Calculated properties

* hexagonal Ti3Co3Ge2Si (#174): rSCAN density of states within about 0.2 eV of the Fermi energy 0.702 states/eV per atom
* hexagonal WPBr (#187): DFT (LDA) density of states within about 0.2 eV of the Fermi energy 0.806 states/eV per atom
* trigonal PbSiGe2 (#156), biaxial ε∥ = -2%, (11-20) plane: DFT-PBE density of states within about 0.2 eV of the Fermi energy 0.172 states/eV per atom, E_strain 6.441 meV per atom, average in-plane stress (tensile positive) -1.960 GPa
* Ni3Au3Sn2 (R-3m), +1.5% biaxial strain in the (11-20) plane: DFT-PBEsol density of states within about 0.2 eV of the Fermi energy 0.462 states/eV per atom, E_strain 1.312 meV per atom, average in-plane stress (tensile positive) 0.807 GPa
* hexagonal CrP (#194): optB88-vdW density of states within about 0.2 eV of the Fermi energy 0.632 states/eV per atom, ⟨vF⟩ 3.368 10⁵ m/s
* orthorhombic TaNbAsP (#44): DFT-PBEsol density of states within about 0.2 eV of the Fermi energy 0.169 states/eV per atom
* CoPd5Br2, sheet, on the lattice of CoPd5I2: DFT-PBE density of states within about 0.2 eV of the Fermi energy 1.255 states/eV per atom, electron spin polarization in an energy window around EF -57.66 %, maximum local spin moment 2.341 μB
* Ta2W2Mo3 (C2/m), -1.6% biaxial strain in the (001) plane: DFT-PBEsol density of states within about 0.2 eV of the Fermi energy 0.458 states/eV per atom, E_strain 10.77 meV per atom, average in-plane stress (tensile positive) -6.442 GPa
* A15 V3Ir: DFT-PBEsol density of states within about 0.2 eV of the Fermi energy 0.667 states/eV per atom
* rhombohedral CuInSe2 (#160): DFT-PBEsol density of states within about 0.2 eV of the Fermi energy 0.129 states/eV per atom
* CuF2 (P42/mnm): DFT-PBEsol density of states within about 0.2 eV of the Fermi energy 0.859 states/eV per atom, maximum local spin moment 0.551 μB; vs experiment: CuF2 (monoclinic distorted rutile, P21/c): ordered moment = 0.75 μB (for Cu, neutron powder diffraction)
* orthorhombic HfTaNb2Si4 (#47), under 20 GPa pressure: DFT-r2SCAN density of states within about 0.2 eV of the Fermi energy 0.409 states/eV per atom
* rhombohedral CaCd (#166): optB88-vdW (remark: doubtful: it relaxed to a cell whose proportions differ from the given one's by over 8%) density of states within about 0.2 eV of the Fermi energy 0.810 states/eV per atom
* γ-CuTi-type TiAg, uniaxially strained by -0.75% along [100]: DFT (LDA) density of states within about 0.2 eV of the Fermi energy 0.469 states/eV per atom, ⟨vF⟩ 3.857 10⁵ m/s, E_strain 0.762 meV per atom, uniaxial stress σ (positive in tension) -1.239 GPa
* monoclinic Ni3Sn2Bi2 (#12), biaxial ε∥ = -1%, (010) plane: DFT-PBEsol (remark: doubtful: the k-mesh, or the interpolation on it, may be too coarse) density of states within about 0.2 eV of the Fermi energy 0.439 states/eV per atom
* orthorhombic ReMn5Pt2 (#38): revPBE (remark: doubtful) density of states within about 0.2 eV of the Fermi energy 0.540 states/eV per atom
* cubic SrMg (#221): DFT (LDA) density of states within about 0.2 eV of the Fermi energy 0.762 states/eV per atom, ⟨vF⟩ 4.902 10⁵ m/s
* dhcp Pd, input structure in space group P63/mmc: PW91 density of states within about 0.2 eV of the Fermi energy 2.246 states/eV per atom, ⟨vF⟩ 2.203 10⁵ m/s, arithmetic mean of the Voigt and Reuss shear moduli 39.84 GPa, modulus of elasticity (Hill average) 111.1 GPa, energy relative to fcc 14.36 meV per atom; vs experiment: Pd (Fm-3m): Young's modulus = 124 GPa (in tension); Pd (fcc, Fm-3m): shear modulus = 44 GPa
* trigonal Ge3C (#156), biaxial ε∥ = -0.8%, (0001) plane: DFT-r2SCAN density of states within about 0.2 eV of the Fermi energy 0.143 states/eV per atom, E_strain 1.614 meV per atom, average in-plane stress (tensile positive) -1.783 GPa
* In (P6/mmm): RPBE density of states within about 0.2 eV of the Fermi energy 0.513 states/eV per atom
* orthorhombic MgHfZr2 (#25), under 4 GPa pressure: DFT-PBEsol density of states within about 0.2 eV of the Fermi energy 1.081 states/eV per atom
* ZrTiGeSi3 (C2), -2% biaxial strain in the (001) plane: DFT-r2SCAN density of states within about 0.2 eV of the Fermi energy 0.333 states/eV per atom
* ThCr2Si2-type LaCo2Si2: DFT-PBE density of states within about 0.2 eV of the Fermi energy 0.737 states/eV per atom
* L12 Pt3Al: DFT-PBE density of states within about 0.2 eV of the Fermi energy 0.713 states/eV per atom, ⟨vF⟩ 3.747 10⁵ m/s, arithmetic mean of the Voigt and Reuss shear moduli 90.36 GPa, modulus of elasticity (Hill average) 238.8 GPa, elastic tensor component C11 311.6 GPa, elastic tensor component C12 177.9 GPa